ZrS2 [Pca21] (-1.5% uniaxial strain along [100]) was studied in rev-vdW-DF2, where its theoretical energy band gap equals 0.9 eV. As measured, unstrained ZrS2 (1T, P-3m1) has a band gap of 1.7 eV.

NiAs-type CrTe (-3% biaxial strain in the (0001) plane) was studied in BLYP, where its theoretical energy band gap equals 0.0 eV. Measurements on unstrained CrTe (B8_1 (NiAs type), P63/mmc) find a band gap of 0 eV (metallic, no gap).

Within optB88-vdW, tetragonal Pb2WMoO8 [I-4] (-1.5% biaxial strain in the (100) plane) (remark: doubtful) is found to have a directional harmonic mean hole mass ⟨1/mh*⟩⁻¹ of 1.504 m_0.

hexagonal Ni2Ge [P6_3/mmc] (at 5 GPa) was studied in r2SCAN, where its a-axis lattice constant equals 3.953 Å, its unit-cell parameter c equals 4.985 Å, its crystallographic density Dx equals 9.358 g cm⁻³, its average distance from each atom to its closest neighbor equals 2.352 Å, its shortest Ni–neighbor distance in the first coordination shell equals 2.282 Å and its maximum distance from Ni to its first-shell neighbors equals 2.600 Å. As measured, Ni2Ge (NiAs type, P63/mmc) at ambient pressure has a = 3.95, c = 5.04 Å.